- Zr$_5$CN$_4$ (#12), +2% biaxial strain in the (001) plane: DFT-PBEsol lattice parameter a 10.95 Å, lattice constant b 3.303 Å, c lattice constant 7.880 Å, ρ 7.047 g/cm^3, ⟨d$_{NN}$⟩ 2.277 Å, minimum distance from Zr to its nearest neighbors 2.264 Å
- EuIr2C2 (Fddd): PBE+U lattice parameter a 6.288 Å, lattice constant b 9.591 Å, c lattice constant 9.774 Å
- Sn$_2$OF$_2$ (#12), -1% biaxial strain in the (001) plane: rev-vdW-DF2 lattice parameter a 9.118 Å, lattice constant b 7.828 Å, c lattice constant 5.224 Å, ρ 5.246 g/cm^3, ⟨d$_{NN}$⟩ 2.139 Å, minimum distance from O to its nearest neighbors 2.079 Å [observed: Sn2OF2 (C2/m): a = 9.296, b = 8.076, c = 5.074 Å (diffraction structure determination, on the paper's own axes); unstrained Sn2OF2 (C2/m): density = 5.11 g/cm³ (single crystal, measured density)]
- Ti$_2$NbMoC$_4$ (#160): DFT-PBE lattice parameter a 3.095 Å, c lattice constant 30.38 Å, ρ 6.574 g/cm^3, ⟨d$_{NN}$⟩ 2.184 Å, minimum distance from Nb to its nearest neighbors 2.212 Å, maximum first-shell bond length around niobium 2.219 Å
- Sr3Ni2O5F2 (I4/mmm): PBE+U lattice parameter a 3.839 Å, c lattice constant 21.91 Å
- In$_4$Al$_2$As$_5$Sb (#1): DFT-r2SCAN lattice parameter a 4.269 Å, lattice constant b 7.397 Å, c lattice constant 11.30 Å, ρ 5.076 g/cm^3, ⟨d$_{NN}$⟩ 2.562 Å, minimum distance from Sb to its nearest neighbors 2.713 Å
- GaAlBi$_2$ (#156), -1.6% uniaxial strain along [0001]: DFT-PBEsol lattice parameter a 4.488 Å, c lattice constant 7.239 Å, ρ 6.768 g/cm^3, ⟨d$_{NN}$⟩ 2.732 Å, minimum distance from Bi to its nearest neighbors 2.726 Å, maximum first-shell bond length around bismuth 2.744 Å
- Zr$_2$Ge$_2$TeO (#99), at 5 GPa: DFT-PBE lattice parameter a 3.489 Å, c lattice constant 8.910 Å, ρ 7.214 g/cm^3, ⟨d$_{NN}$⟩ 2.603 Å, minimum distance from Zr to its nearest neighbors 2.506 Å, maximum first-shell bond length around zirconium 2.875 Å
- NbPt3S6Se2 (P2/m), -3% biaxial strain in the (100) plane: PBE+D3(BJ) lattice parameter a 5.371 Å, lattice constant b 3.460 Å, c lattice constant 11.82 Å, ρ 7.773 g/cm^3, ⟨d$_{NN}$⟩ 2.419 Å, minimum distance from Nb to its nearest neighbors 2.448 Å
- YCrAl3 (Pnma): DFT-PBE lattice parameter a 8.468 Å, lattice constant b 4.099 Å, c lattice constant 10.96 Å
- Zr2TaCo2Si3 (Cmc21), +1.6% biaxial strain in the (001) plane: DFT-PBEsol lattice parameter a 3.793 Å, lattice constant b 10.03 Å, c lattice constant 12.51 Å, ρ 7.892 g/cm^3, ⟨d$_{NN}$⟩ 2.425 Å, minimum distance from Zr to its nearest neighbors 2.615 Å
- In$_2$PAs (#160): DFT-PBEsol lattice parameter a 4.231 Å, c lattice constant 41.48 Å, ρ 5.198 g/cm^3, ⟨d$_{NN}$⟩ 2.576 Å